DFT results

BiSb₃Se₆, two-dimensional crystal
functional: revPBE
calculated lowest direct band-gap energy E_dir: 0.950 eV

LiAlO2 (P63/mmc)
functional: HSE06@PBE
calculated lowest direct band-gap energy E_dir: 5.438 eV

GeS, two-dimensional crystal, ε_biax = +0.5% in plane
functional: PBEsol
calculated lowest direct band-gap energy E_dir: 1.449 eV

hexagonal cadmium zinc sulfide (CdZnS₂) (P6₃mc)
functional: HSE06@PBE
calculated lowest direct band-gap energy E_dir: 2.258 eV

monoclinic SiGe₅N₈ (Pm), (010) in-plane biaxial strain of +1.5%
functional: HSE06@PBE
calculated lowest direct band-gap energy E_dir: 3.647 eV

rutile TiO₂, (001) in-plane biaxial strain of +1%
functional: HSE06
calculated lowest direct band-gap energy E_dir: 3.388 eV
experiment: unstrained TiO2 (rutile, P42/mnm): smallest direct gap 3.2 eV

GeSi3 (P3m1)
functional: PBE0
calculated lowest direct band-gap energy E_dir: 1.916 eV

cubic Be₄SeS₃ (P-43m)
functional: HSEsol
calculated lowest direct band-gap energy E_dir: 3.408 eV

SnPSe3 (P21/c)
functional: HSE06@PBE
calculated lowest direct band-gap energy E_dir: 2.093 eV
experiment: band gap 1.73 eV (single crystal)

tetragonal magnesium cadmium sulfide (MgCd₂S₃) (I-4m2)
functional: PBEsol
calculated lowest direct band-gap energy E_dir: 1.515 eV

sphalerite (ZnS), (001) in-plane biaxial strain of +2%
functional: GW (G0W0 from LDA)
calculated lowest direct band-gap energy E_dir: 3.208 eV
experiment: unstrained ZnS (zinc blende, F-43m): band gap 3.7 eV

wurtzite GaP
functional: GW (G0W0 from PBEsol)
calculated lowest direct band-gap energy E_dir: 2.231 eV
experiment: GaP (P63mc): band gap 2.19 eV (nanostructure, film, 10 K, photoluminescence excitation)

rock-salt AgCl (Fm-3m), P = 4 GPa
functional: PBE
calculated lowest direct band-gap energy E_dir: 3.227 eV
experiment: AgCl (Fm-3m) at ambient pressure: smallest direct gap 5.15 eV

rock-salt BaS (Fm-3m)
functional: GW (G0W0 from LDA)
calculated lowest direct band-gap energy E_dir: 3.796 eV
experiment: smallest direct gap 3.94 eV (NaCl structure, 2 K, at X)

monoclinic Al₈O₈TeSe₃ (C2/m), P = 5 GPa
functional: r²SCAN
calculated lowest direct band-gap energy E_dir: 0.510 eV

hexagonal aluminum gallium nitride (AlGaN₂) (P-6m2)
functional: vdW-DF-cx
calculated lowest direct band-gap energy E_dir: 1.918 eV

MgZn2O3 (Cmc21), +3% biaxial strain in the (001) plane
functional: PBEsol
calculated lowest direct band-gap energy E_dir: 1.496 eV
experiment: MgZn2O3 (alloy, P63mc): band gap 3.99 eV (film, optical transmission)

orthorhombic tungsten molybdenum telluride (WMo₃Te₈) (Pmm2), (010) in-plane biaxial strain of +1.6%, no out-of-plane cell relaxation
functional: PBE
calculated lowest direct band-gap energy E_dir: 0.862 eV

GaTaAs2Cl2 (Pm), at 1 GPa
functional: PBE+D3(BJ)
calculated lowest direct band-gap energy E_dir: 0.589 eV

monoclinic magnesium zinc oxide (Mg₃Zn₅O₈) (Pm), +2% [001] uniaxial strain, lateral dimensions fixed
functional: HSE06@PBE
calculated lowest direct band-gap energy E_dir: 3.314 eV

trigonal AlBN₂ (P3m1), (0001) in-plane biaxial strain of -3.6%
functional: LAK
calculated lowest direct band-gap energy E_dir: 6.215 eV

monoclinic lanthanum yttrium oxide (La₃YO₆) (Cm)
functional: WC
calculated lowest direct band-gap energy E_dir: 3.862 eV

Si2GeSn (P-4m2), -1% uniaxial strain along [001]
functional: GW (G0W0 from PBE)
calculated lowest direct band-gap energy E_dir: 0.633 eV

ZnPbO2 (P4mm), +1.6% uniaxial strain along [110]
functional: HSE06@PBE
calculated lowest direct band-gap energy E_dir: 3.028 eV

orthorhombic lead gallium niobium oxide (Pb₂GaNbO₆) (Amm2)
functional: PBEsol
calculated lowest direct band-gap energy E_dir: 2.025 eV

trigonal indium scandium oxide (InScO₃) (P3m1), (11-20) in-plane biaxial strain of -2.4%
functional: HSE06
calculated lowest direct band-gap energy E_dir: 3.754 eV

tetragonal barium hafnium zirconium oxide (Ba₂HfZrO₆) (P4/mmm), uniaxial strain ∥ [100]: +3%
functional: HSE06@PBE
calculated lowest direct band-gap energy E_dir: 5.019 eV

orthorhombic barium chloride (BaCl₂) (Pnma), (001) in-plane biaxial strain of -3.6%, no out-of-plane cell relaxation
functional: PBE+D3(BJ)
calculated lowest direct band-gap energy E_dir: 4.746 eV

tetragonal gold bismuth zirconium oxide (AuBiZr₂O₆) (P4/mmm)
functional: PBE0
calculated lowest direct band-gap energy E_dir: 2.241 eV

rhombohedral magnesium cadmium sulfide (MgCdS₂) (R-3m)
functional: HSE06@PBE
calculated lowest direct band-gap energy E_dir: 2.591 eV

zinc-blende ZnSe
functional: GW (G0W0 from LDA)
calculated lowest direct band-gap energy E_dir: 2.018 eV
experiment: band gap 2.58 eV (298 K)

rhombohedral sodium tantalum niobium oxide (Na₂TaNbO₆) (R-3)
functional: HSE06@PBE
calculated lowest direct band-gap energy E_dir: 4.119 eV